DFT results

At the TPSS level, Ti (P6/mmm) (-0.5% uniaxial strain along [0001]) shows a volume of 16.6 Å³/atom. As measured, unstrained Ti (P63/mmc) has a volume of 17.64 Å³/atom (diffraction).